tetragonal NbHf3O8 (P-4m2, tetragonal) | GGA-PBE | volume 11.1 Å³ per atom
WMoN (R3m), at 1.5 GPa | AM05 | volume 11.8 Å³ per atom
monoclinic InB3Sb4 (Pm, monoclinic) | PET-MAD-S 1.6 (machine-learned potential) | volume 21.6 Å³ per atom
trigonal Sn2CdSSe2 (P3m1, trigonal) | vdW-DF-cx | volume 24.8 Å³ per atom
rhombohedral W2Ta4HfC7 (R3m, rhombohedral) | PET-OMat-S (machine-learned potential) | volume 11.2 Å³ per atom
tetragonal TiZrSr2O6 (P4/mcc, tetragonal), +3% biaxial strain in the (001) plane | GGA-PBEsol | volume 13.4 Å³ per atom
HfZr3O8 (C2/m) | GGA-PBEsol | volume 10.9 Å³ per atom
trigonal NbW2TiS8 (P3m1, trigonal), +2% biaxial strain in the (0001) plane | PBE+D3(BJ) | volume 18.5 Å³ per atom
paraelectric NbLiO3, +1.5% biaxial strain in the (0001) plane | SevenNet-0 (machine-learned potential) | volume 11.4 Å³ per atom [experiment: unstrained NbLiO3 (R-3c): volume 10.29 Å³/atom (diffraction)]
monoclinic TiSiO4 (P2, monoclinic) | rigid-ion Morse (force field) | volume 15.5 Å³ per atom
c-ZrO2 | r²SCAN | volume 11.0 Å³ per atom [experiment: volume 11.34 Å³/atom (diffraction)]
Ba4SrMn5O15 (P4/mmm) | PBE+U | volume 12.6 Å³ per atom
monoclinic V2LiO2F3 (Cc, monoclinic) | PBE+U | volume 11.4 Å³ per atom
trigonal PtSnSe4 (P3m1, trigonal) | PBE+rVV10L | volume 24.4 Å³ per atom
orthorhombic SnHfGe2O8 (Cmm2, orthorhombic), +1.5% biaxial strain in the (001) plane | GGA-PBEsol | volume 11.1 Å³ per atom
tetragonal Sc2YLaO6 (I-42m, tetragonal) | DFT-LDA | volume 12.2 Å³ per atom
tetragonal AlZr (P4/mmm, tetragonal), -0.8% uniaxial strain along [001] | DFT-LDA | volume 18.3 Å³ per atom
rock-salt ZrC (Fm-3m) | GGA-PBE | volume 13.0 Å³ per atom [experiment: volume 12.98 Å³/atom (298 K, diffraction)]
AgCuZn2 (P4/mmm) | GGA-PBEsol | volume 13.6 Å³ per atom
orthorhombic AlBiO3 (Imma, orthorhombic) | MACE-MPA-0 (machine-learned potential) | volume 11.2 Å³ per atom
orthorhombic WTaGeSi3 (Amm2, orthorhombic) | GGA-PBEsol | volume 14.3 Å³ per atom
tetragonal CuNd2O4 (I4/mmm, tetragonal) | DFT-LDA | volume 12.3 Å³ per atom [experiment: volume 13.53 Å³/atom (diffraction)]
monoclinic AlScSi2O7 (C2, monoclinic) | GGA-PBEsol | volume 10.5 Å³ per atom
monoclinic VOF (P21/c, monoclinic) | DFT-LDA | volume 9.6 Å³ per atom
orthorhombic SnPbCl6 (Pmma, orthorhombic) | rVV10 | volume 29.0 Å³ per atom
rhombohedral ZnMg4O5 (R-3m, rhombohedral) | SevenNet-l3i5+D3(BJ) (machine-learned potential) | volume 9.4 Å³ per atom
2H-Ge, -1.6% biaxial strain in the (10-10) plane | GGA-PBEsol | volume 22.4 Å³ per atom [experiment: unstrained Ge (Fd-3m): volume 22.63 Å³/atom (298 K, diffraction)]
rhombohedral InAgS2 (R-3m, rhombohedral) | GGA-PBEsol | volume 19.2 Å³ per atom [experiment: volume 19.76 Å³/atom (diffraction)]
θ-TaN (P-6m2, hexagonal), +1.5% biaxial strain in the (0001) plane | GGA-PBEsol | volume 10.9 Å³ per atom [experiment: unstrained TaN (P-6m2): volume 10.78 Å³/atom (diffraction)]
SiO2 (Pna21), -1.5% uniaxial strain along [001] | non-SCC DFTB (tight binding) | volume 13.7 Å³ per atom [experiment: unstrained SiO2 (P3121): volume 12.58 Å³/atom (diffraction)]
monoclinic Cd6S3Se2Te (Cm, monoclinic), -1% uniaxial strain along [001] | Stillinger-Weber (force field) | volume 27.0 Å³ per atom
HfTi3N4 (P4/mmm), +3% biaxial strain in the (100) plane | GFN1-xTB (tight binding) | volume 9.8 Å³ per atom